Crystal  Space group  Method  Result  observed
Cu2GaAlTe4 (copper gallium aluminum telluride)  I-4, no. 82  HSE06  computed least direct gap 1.68 eV; density 5.51 g/cm³; energy above competing phases 0 meV/atom  Cu2GaAlTe4 (alloy, I-42d): band gap 1.42 eV (nanostructure)
CsAgTe (cesium silver telluride)  Pnma, no. 62  HSE06+D3  computed least direct gap 1.76 eV; density 6.70 g/cm³; energy above competing phases 28 meV/atom  -
LiCdBS3  P-6, no. 174  r2SCAN  computed least direct gap 1.11 eV  -
Na4Cr2O8·3H2O  Fdd2, no. 43  r2SCAN  computed least direct gap 3.31 eV  -
ZnIr2S4  Fd-3m  HSE06  computed least direct gap 2.13 eV  -
PbLa2S4 (lead lanthanum sulfide)  I-42d, no. 122  HSE06  computed least direct gap 3.07 eV  -
LiSnI3 (lithium tin iodide)  Imm2, no. 44  HSE06  computed least direct gap 2.12 eV  -
CaCO3  Ama2  HSE06  computed least direct gap 7.03 eV  -
InSnO3F  Amm2, no. 38  HSE06  computed least direct gap 2.82 eV  -
YBiNb2O8 (yttrium bismuth niobium oxide)  C2, no. 5  HSE06  computed least direct gap 4.21 eV  -
ordered LiSb0.5As0.5  P21/c, no. 14  HSE06  computed least direct gap 1.25 eV; computed band gap with spin-orbit coupling 0.65 eV  -
Na2NiF6 (sodium nickel fluoride)  P321, no. 150  r2SCAN  computed least direct gap 2.48 eV  -